Simulation summary

| Formula | Space group | System | expt. | Theory | Remark | Result |
|---|---|---|---|---|---|---|
| lanthanum scandate | #167 | at 3 GPa | - | PBEsol | - | reciprocal of the direction-averaged inverse hole effective mass 0.805 m_e |
| TaVN2 | P-6m2 | P-6m2 order with 33% unlike pairs | - | SCAN | - | N(E) within ~0.4 eV of E_F 0.541 states/eV per atom |
| MoReTe4 | #187 | at 2 GPa | - | r²SCAN+rVV10 | - | net magnetic moment μ 0.17 μ_B/atom |
| Co2Cu | P4/mmm | on the lattice of Ga2Cu | - | PBE | - | N(E) within ~0.2 eV of E_F 1.988 states/eV per atom; mean Fermi speed 1.656 10⁵ m/s; spin polarization near the Fermi level -82.61 %; largest local magnetic moment (spin contribution) 1.975 μB |
| HfTi2SiO8 | #6 | +3% uniaxial strain along [010] | - | LDA | - | theoretical E_gap 1.75 eV |
| cubic SrTiO3 | Pm-3m | - | highest zone-centre phonon = 546.1 cm⁻¹ (cubic perovskite, single crystal, 300 K, FTIR reflectivity) | vdW-DF-cx | without LO-TO splitting | highest-frequency Γ mode without LO–TO splitting 545 cm-1 |
| CuAu-ordered GaAs0.5P0.5 | #115 | - | - | PBE | - | volumetric mass density 4.571 g/cm3; mean nearest-neighbor separation 2.423 Å; cell parameter a 3.980 Å; lattice parameter c 5.627 Å; ⟨d⟩ from the Ga site to its 4 NNs 2.437 Å |
| CaFe3Ru4O12 | Im-3 | - | - | r2SCAN | - | largest local magnetic moment (spin contribution) 3.840 μB |
| Li2Be2CTe | #99 | at 15 GPa | - | PBE | - | N(E) within ~0.2 eV of E_F 0.170 states/eV per atom |
| Cs2Te | Fm-3m | - | Cs2Te (Pnma): band gap = 3.2 eV (p-type) | PBEsol+SOC | - | theoretical E_gap 1.61 eV |
| 2H-GaAgO2 | - | - | GaAgO2 (β, Pna21): band gap = 2.1 eV | HSE03 | - | theoretical minimum direct band gap 2.947 eV |
| HfZr2TiO8 | #25 | at 2.5 GPa | - | LDA | - | first-shell Zr bond distance (max.) 2.405 Å; volume change -1.235 % |
| Ba2ZrTiO6 | #225 | +2% uniaxial strain along [001] | - | GW (G0W0 from PBE) | - | theoretical minimum direct band gap 3.776 eV |
| PbSnCTe | #160 | - | - | optB88-vdW | - | mean Fermi speed 3.227 10⁵ m/s |
| Li6CS | #187 | +3% biaxial strain in the (0001) plane, other dimensions held | - | PBEsol | - | N(E) within ~0.2 eV of E_F 0.101 states/eV per atom; energy relative to the unstrained structure 7.271 meV per atom; mean in-plane stress (negative in compression) 3.128 GPa |
| Fe2PdPt3Ni2 | #47 | - | - | PW91 | - | net magnetic moment μ 1.16 μ_B/atom |